crystal & symmetry & case & functional & result & lab value \\
\hline
Lu6UO12 & R-3 & at 600 K & r2SCAN meta-GGA & lattice thermal conductivity (a) 2.4 W/(m K); lattice thermal conductivity (b) 2.4 W/(m K); lattice thermal conductivity (c) 3.2 W/(m K) & - \\
SnB2O3F2 & P31m & at 300 K & r2SCAN+rVV10 & lattice thermal conductivity 11 W/(m K); isotopically pure lattice thermal conductivity 11 W/(m K); lattice thermal conductivity in 100 nm grains 6.3 W/(m K); lattice thermal diffusivity 4.4 mm²/s; isochoric heat capacity 2.45 MJ/(m³ K); heat capacity weighted anharmonic linewidth percent of frequency 1.1 & - \\
orthorhombic CdVO3Cl & Pnma & at a temperature of 300 K & r2SCAN meta-GGA & lattice thermal conductivity 1.9 W/(m K); isotopically pure lattice thermal conductivity 1.9 W/(m K); lattice thermal conductivity in 100 nm grains 1.7 W/(m K); lattice thermal diffusivity 0.96 mm²/s; isochoric heat capacity 1.99 MJ/(m³ K); heat capacity weighted anharmonic linewidth percent of frequency 4.6 & - \\
monoclinic holmium tantalate & P2/c & at a temperature of 300 K & r2SCAN meta-GGA & lattice thermal conductivity (a) 7.7 W/(m K); lattice thermal conductivity (b) 4.8 W/(m K); lattice thermal conductivity (c) 7.7 W/(m K) & HoTaO4 (C2/c): thermal conductivity = 3.7 W/(m K) (corrected for a porosity of 5.5%, at 25 °C, by laser flash, on a polycrystal) \\
rhombohedral MnFeTi(PO4)3 & R3c & at a temperature of 600 K & r2SCAN+U & lattice thermal conductivity 1.7 W/(m K); isotopically pure lattice thermal conductivity 1.7 W/(m K); lattice thermal conductivity in 100 nm grains 1.6 W/(m K); lattice thermal diffusivity 0.60 mm²/s; isochoric heat capacity 2.90 MJ/(m³ K); heat capacity weighted anharmonic linewidth percent of frequency 7.9 & - \\
orthorhombic CoVO4 & Cmcm & at a temperature of 300 K & r2SCAN+U & lattice thermal conductivity 35 W/(m K); isotopically pure lattice thermal conductivity 35 W/(m K); lattice thermal conductivity in 100 nm grains 18 W/(m K); lattice thermal diffusivity 13 mm²/s; isochoric heat capacity 2.67 MJ/(m³ K); heat capacity weighted anharmonic linewidth percent of frequency 0.70 & - \\
La2HfO5 & Cmcm & at 300 K & r2SCAN meta-GGA & lattice thermal conductivity 5.6 W/(m K); isotopically pure lattice thermal conductivity 5.6 W/(m K); lattice thermal conductivity in 100 nm grains 4.0 W/(m K); lattice thermal diffusivity 2.9 mm²/s; isochoric heat capacity 1.95 MJ/(m³ K); heat capacity weighted anharmonic linewidth percent of frequency 2.5 & - \\
orthorhombic zirconia & Pnma & at a temperature of 300 K & r2SCAN meta-GGA & lattice thermal conductivity (a) 10 W/(m K); lattice thermal conductivity (b) 15 W/(m K); lattice thermal conductivity (c) 12 W/(m K) & ZrO2 (fluorite, Fm-3m): thermal conductivity = 2.1 W/(m K); ZrO2 (phase not stated): thermal conductivity = 2 W/(m K) (typical value) \\
orthorhombic MnThSe3 & Cmcm & at a temperature of 300 K & r2SCAN meta-GGA & lattice thermal conductivity (a) 1.1 W/(m K); lattice thermal conductivity (b) 0.78 W/(m K); lattice thermal conductivity (c) 1.5 W/(m K) & - \\
monoclinic sodium tetrafluoroberyllate & P21/c & at a temperature of 300 K & r2SCAN meta-GGA & lattice thermal conductivity 1.3 W/(m K); isotopically pure lattice thermal conductivity 1.3 W/(m K); lattice thermal conductivity in 100 nm grains 1.2 W/(m K); lattice thermal diffusivity 0.49 mm²/s; isochoric heat capacity 2.73 MJ/(m³ K); heat capacity weighted anharmonic linewidth percent of frequency 7.0 & - \\
orthorhombic Na2PtO2 & Immm & at a temperature of 600 K & r2SCAN meta-GGA & lattice thermal conductivity (a) 20 W/(m K); lattice thermal conductivity (b) 4.4 W/(m K); lattice thermal conductivity (c) 3.1 W/(m K) & - \\
zircon-type ytterbium arsenate & - & at a temperature of 300 K & r2SCAN meta-GGA & lattice thermal conductivity 9.1 W/(m K); isotopically pure lattice thermal conductivity 9.1 W/(m K); lattice thermal conductivity in 100 nm grains 5.9 W/(m K); lattice thermal diffusivity 3.8 mm²/s; isochoric heat capacity 2.42 MJ/(m³ K); heat capacity weighted anharmonic linewidth percent of frequency 1.6 & - \\